{"formula": "2H-WSe2", "case": "under biaxial strain of -0.75% in the (0001) plane", "xc": "rev-vdW-DF2", "volume per atom [A^3/atom]": 21, "experimental value": "unstrained WSe2 (P63/mmc): volume 20.15 Å³/atom (diffraction)"}
{"formula": "LaAgSeTe", "sg": "R3m", "xc": "HSE06@PBE", "remark": "doubtful: the cell's symmetry or starting geometry may have kept it from a lower structure", "calculated bandgap [eV]": 2.4}
{"formula": "Al4Sb3P", "sg": "P-43m", "case": "+3% strain along [111], no Poisson relaxation", "xc": "HSE06@PBE", "calculated direct band gap [eV]": 1.460}
{"formula": "NaCl-type LaSe", "xc": "PBE", "density of electronic states g(E) within roughly 0.2 eV on either side of the Fermi level [states/eV per atom]": 0.634, "mean Fermi speed [10⁵ m/s]": 6.513, "GH [GPa]": 32.40, "Young's modulus (Voigt–Reuss–Hill average) [GPa]": 84.10, "elastic tensor component C11 [GPa]": 171.0, "elastic tensor component C12 [GPa]": 18.57}
{"formula": "AgCu2Sn", "sg": "F-43m", "xc": "r²SCAN", "E_form [eV per atom]": 0.2}
{"formula": "Nb4InC3", "sg": "P6_3/mmc", "case": "uniaxial strain ∥ [0001]: +0.8%", "xc": "PBEsol", "density of electronic states g(E) within roughly 0.4 eV on either side of the Fermi level [states/eV per atom]": 0.271, "energy relative to the unstrained structure [meV atom⁻¹]": 0.839, "axial stress under uniaxial loading (tensile positive) [GPa]": 2.491}
{"formula": "CdMnTe2", "sg": "Cm", "case": "sheared by +2.25% between the [100] and [010] axes", "xc": "rSCAN", "magnetic moment [μ_B/atom]": 0.0}
{"formula": "Ge2PBr", "case": "2D slab, -2% in-plane biaxial strain", "xc": "PET-OMAD-S (machine-learned potential)", "wavenumber of the lowest-lying optical phonon at the Brillouin zone centre (negative if imaginary) [cm-1]": 44.97}